Computed values

| crystal | space group | system | functional | remark | result | measured |
|---|---|---|---|---|---|---|
| B4C | Cm | - | BLYP | of the electrons alone, at long wavelengths | refractive index 2.60; Δn 0.0504 | B4C (R-3m): refractive index 3.19 (at 18500 nm) |
| rock-salt PbTe | Fm-3m | on the r2SCAN+rVV10 structure | PBEsol | on the structure from r²SCAN+rVV10 | high-frequency relative permittivity 29.3 | electronic permittivity 32.8 (low temperature) |
| BaB6 | Pm-3m | - | vdW-DF3-opt2 | - | G (polycrystalline average) 135 GPa; Young's modulus of a randomly oriented polycrystal 312 GPa; effective isotropic Poisson ratio 0.156; elastic tensor component C11 396 GPa; elastic tensor component C12 28.6 GPa; elastic tensor component C13 28.6 GPa | Young's modulus 385 GPa (CaB6 type) |
| griceite (LiF) | - | - | revPBE | - | high-frequency relative permittivity 2.01 | electronic permittivity 1.936 (at 589 nm, at sodium D line, not extrapolated to infinite wavelength) |
| CdCl2-type NiI2 | - | - | BLYP | it relaxed far from the starting structure | lattice constant a 4.089 angstrom; c-axis lattice parameter 35.332 angstrom | a = 3.9 Å (rhombohedral layered, hexagonal setting, XRD) |
| CrB-type YSi | - | - | revPBE | - | lattice constant a 4.304 angstrom; lattice parameter b 10.618 angstrom; c-axis lattice parameter 3.859 angstrom | a = 4.251, b = 10.526, c = 3.826 Å (on the paper's own axes) |
| WOCl4 | I4 | - | revPBE+D3 | D3 may have made this false; the highest of several in any direction | Γ-point LO phonon wavenumber 892 cm⁻¹ | - |
| Ba2HgS5 | Pnma | on the r2SCAN+rVV10 structure | G0W0@r2SCAN | - | calculated smallest direct band-gap energy E_g,dir 3.27 eV | - |
| CeRu4P12 | Im-3 | - | vdW-DF3-opt2 | - | formation energy per atom -0.72 eV/atom | - |
| CsCdInTe3 | C2/c | - | PBEsol | - | lattice constant a 12.553 angstrom; lattice parameter b 12.553 angstrom; c-axis lattice parameter 24.350 angstrom; angle between the a and c axes 97.42 ° | - |
| Rb3Sb2Br9 | P-3m1 | - | r2SCAN | - | atomic volume 37.2 Å^3/atom | volume 37.89 Å³/atom (diffraction) |
| YbAgGe | P-62m | - | PBE | - | spin moment of ytterbium 0.00 μB | ordered moment 1.62 μB (for Yb, neutron diffraction) |
| IrSe2 | Pnma | - | r2SCANh | - | formation energy per atom -0.47 eV/atom | - |
| NaInTe2 | I4/mcm | - | MS2 | - | lattice constant a 8.261 angstrom; c-axis lattice parameter 7.133 angstrom | a = 8.33 Å |
| TiCl4 | P21/c | - | revPBE | it relaxed far from the starting structure | atomic volume 63.6 Å^3/atom | volume 29.62 Å³/atom (150 K, diffraction) |
| Ca10Ge16B6O51 | Pba2 | - | vdW-DF-cx | - | formation energy per atom -2.35 eV/atom | - |
| W5B21 | P63/m | - | LDA | in the model cell's axes, which needn't be the real crystal's | elastic tensor component C11 649 GPa; elastic tensor component C12 121 GPa; elastic tensor component C13 161 GPa; elastic tensor component C33 573 GPa; elastic tensor component C44 279 GPa; elastic tensor component C66 264 GPa | - |
| filled skutterudite LaRu4Sb12 | - | - | SCAN | - | lattice constant a 9.285 angstrom | a = 9.27 Å (filled skutterudite) |
| Nd3Ga3Ge2O10S3 | P-62c | - | r2SCAN | - | formation energy per atom -2.35 eV/atom | - |
| Ta4AlC3 MAX phase | - | - | PET-MAD, harmonic, on a structure that the potential relaxed and DFT didn't | without LO-TO splitting | highest phonon wavenumber at q = 0 (without LO–TO splitting) 705 cm⁻¹ | highest zone-centre phonon 685 cm⁻¹ (α, highest Raman-active mode, E1g, Raman spectroscopy) |
| monoclinic CuO | C2/c | - | SCAN | in its own antiferromagnetic order | magnetic moment 0.00 Bohr magnetons per atom | - |
| SrO2 | I4/mmm | - | HSEsol | - | formation energy per atom -2.00 eV/atom | formation enthalpy -633.4 kJ/mol (298 K) |
| β-GeS2 | P21/c | - | r2SCAN | - | lattice constant a 6.790 angstrom; lattice parameter b 16.314 angstrom; c-axis lattice parameter 12.083 angstrom; angle between the a and c axes 91.14 ° | a = 6.695, b = 16.037, c = 11.423 Å (monoclinic layered, single crystal, 300 K, single-crystal X-ray diffraction, on the paper's own axes) |
| Cs2Hg6S7 | P42nm | structure relaxed with r2SCAN+rVV10 | r2SCAN0 | - | calculated smallest direct band-gap energy E_g,dir 2.35 eV | band gap 1.63 eV (single crystal, direct, undoped) |
| CrF2 | P21/c | - | LDA | - | atomic volume 12.1 Å^3/atom | volume 12.96 Å³/atom (diffraction) |
| antifluorite Mg2Sn | Fm-3m | - | PBE0 | - | lattice constant a 6.761 angstrom | a = 6.765 Å (antifluorite, 298 K) |
| CuFeSe2 | P-42m | - | PBE0 | - | spin moment of iron 3.65 μB | - |
| PbFeO(BO3) | Pnma | - | BLYP | - | elastic tensor component C33 79.9 GPa; elastic tensor component C44 49.5 GPa; elastic tensor component C66 30.8 GPa | - |
| fluorite-type SrF2 | - | - | vdW-DF2 | - | frequency of the q = 0 transverse optical mode 210 cm⁻¹ | zone-centre TO phonon 219 cm⁻¹ (fluorite, 298 K) |
| sillenite Bi12GeO20 | - | - | r2SCAN | - | static relative permittivity 36.8 | static permittivity 38 (298 K, clamped) |
| RbPb2Cl5 | P21/c | - | vdW-DF3-opt2 | - | lattice constant a 8.969 angstrom; lattice parameter b 7.938 angstrom; c-axis lattice parameter 12.469 angstrom; angle between the a and c axes 90.20 ° | - |
| H4B2O4 | P21/c | - | r2SCAN+rVV10 | - | E_coh 4.78 eV/atom | - |